Computed values

When the Sr-Pt-In-Ga compound Sr2PtIn3Ga4 (space group P-4m2, tetragonal) is calculated with DFT (PBEsol), the frequency of the lowest Γ-point optical mode (negative values denote imaginary frequencies) is -33.65 cm⁻¹.

When CsYbS2 (space group P63/mmc) is calculated with DFT (r2SCAN) (remark: doubtful: two programs disagree under PBEsol; 4f levels left out), the calculated bandgap is 2.58 eV.

We ran HSE06+D3 on tin(IV) fluoride (space group C2/c, monoclinic) and found that its mean atomic volume is 11.2 A^3/atom. In the lab, SnF4 (I4/mmm) shows a volume of 13.01 Å³/atom (diffraction).

We ran r2SCAN+D3(BJ) on C26H12Br4FeO2S12 (space group C2/c) (-2% biaxial strain in the (001) plane) and found that its calculated bandgap is 0.00 eV.

We ran DFT (r2SCAN) on SiSnTaZr (space group P3m1, trigonal) and found that its average DOS within approximately ±0.4 eV of the Fermi level is 0.477 states/eV per atom.

When YCuSi (yttrium copper silicide) (space group P63/mmc, hexagonal) is calculated with DFT (r2SCAN), the C33 is 110.1 GPa, the C44 is 62.71 GPa, the ν_H is 0.252, the isotropic aggregate V_P is 5.803 km s⁻¹, the transverse sound velocity v_t of the polycrystalline aggregate is 3.340 km s⁻¹ and the Debye temperature derived from elastic moduli is 416.6 K.

We ran DFT (r2SCAN) on sodium selenide (space group Pn-3m, cubic) (on the lattice of Ag2Se) and found that its calculated minimum direct band gap is 2.051 eV.

When the Cr-Rh compound CrRh3 (space group Pm-3m, cubic) (+1% biaxial strain in the (001) plane) is calculated with DFT (PBEsol), the average DOS within approximately ±0.2 eV of the Fermi level is 0.927 states/eV per atom, the average band velocity magnitude at E_F is 4.893 10⁵ m/s, the near-E_F spin polarization is 38.64 %, the largest local spin magnetic moment μ_spin is 1.719 μB, the E_MCA (positive: easy axis, negative: easy plane) is -0.007 meV/atom and the magneto-crystalline anisotropy energy (MAE) per volume (positive values favour an easy axis) is -0.085 MJ/m³.

We ran hybrid DFT (HSE06) on C3Ge4Si (space group Pmm2, orthorhombic) and found that its calculated bandgap is 0.72 eV.

We ran r2SCAN+SOC on the Ta-Nb-W-Mo compound TaNbWMo (space group P4222, tetragonal) and found that its average DOS within approximately ±0.4 eV of the Fermi level is 0.712 states/eV per atom and its energy relative to the F-43m ordering is -2.603 meV/atom.

We ran PET-OMat-S (machine-learned potential) on Pt3C (space group P6322) and found that its mean atomic volume is 13.7 A^3/atom.

We ran DFT (r2SCAN) on the V-W-Ru compound V5WRu4 (space group P4/mmm, tetragonal) and found that its unit-cell edge length a is 3.004 Å, its c-axis length is 15.02 Å, its theoretical density is 10.33 g/cm^3 and its average nearest-neighbor distance is 2.590 Å.

When Mn3O2Sb2Sr2 (space group I4/mmm, tetragonal) (spins ferromagnetic) is calculated with hybrid DFT (HSE06), the calculated bandgap is 0.00 eV.

When beta-gallium(III) selenide (+2% uniaxial strain along [001]) is calculated with HSEsol, the calculated minimum direct band gap is 1.980 eV. Experimentally, unstrained Ga2Se3 (β, Cc) has a band gap of 1.98 eV (300 K, electrical).

We ran DFT (r2SCAN) on Ta2WO8 (space group Cm) (remark: doubtful: it includes the strain energy of another functional's geometry) and found that its enthalpy of formation is -2.77 eV/atom.

We ran PET-MAD-S 1.6+D3(BJ) (machine-learned potential) on demicheleite-(I) (bismuth sulfoiodide) (space group Pnma, orthorhombic) and found that its mean atomic volume is 31.0 A^3/atom. Experiment gives BiSI (Pnma) a volume of 29.62 Å³/atom (diffraction).

When Sc5PdSi4 (scandium palladium silicide) (space group P4/mmm, tetragonal) is calculated with HSE12+SOC, the calculated bandgap is 0.00 eV.

When ScHfSn (space group P4/nmm) is calculated with vdW-DF-C09, the average DOS within approximately ±0.2 eV of the Fermi level is 0.655 states/eV per atom.

When Cs2NaRhF6 (cesium sodium rhodium fluoride) (space group Fm-3m, cubic) is calculated with DFT (PBEsol), the median energy of optical excitations is 11.98 eV.

We ran DFT (PBEsol) on Cu6MgGe (space group Cmmm) (Cmmm order) and found that its average DOS within approximately ±0.4 eV of the Fermi level is 0.267 states/eV per atom and its energy relative to the P4/mmm ordering is 6.590 meV/atom.

We ran HSE06+BSE on krypton (space group P63/mmc, hexagonal) and found that its E_b (lowest direct exciton) is 2.056 eV, its energy of the first bright exciton is 6.591 eV and its refractive index at λ = 589 nm from the Bethe–Salpeter equation is 1.472. Measurements on Kr (solid, Fm-3m) find an exciton binding energy of 1.5 eV (Frenkel exciton ground state) and a refractive index of 1.367 (at 589 nm, 67 K).

When CsLiTlBi (space group R3m) is calculated with HSE12, the calculated minimum direct band gap is 1.168 eV and the harmonic mean of the directional hole effective masses is 0.347 mₑ.

We ran rVV10 on C12H16CdN2O8 (space group C2/m) (at 3 GPa) and found that its mean atomic volume is 8.6 A^3/atom. Measurements on C12H16CdN2O8 (C2/m) at ambient pressure find a volume of 9.86 Å³/atom (293 K, diffraction).

We ran OFR2 on HfTiPd4 (space group P42/mmc) and found that its average DOS within approximately ±0.4 eV of the Fermi level is 0.585 states/eV per atom.